Calculated properties

Q: What does GGA-PBE give for rocksalt barium selenide?
A: The atomic volume is 36.9 Å^3/atom.
In the lab, BaSe (Fm-3m) shows a volume of 35.94 Å³/atom (diffraction).

Q: What does PET-OMAD-S (machine-learned potential) give for hafnium niobium nitride (HfNbN2) (P-6m2)?
A: The bulk modulus K is 265 GPa.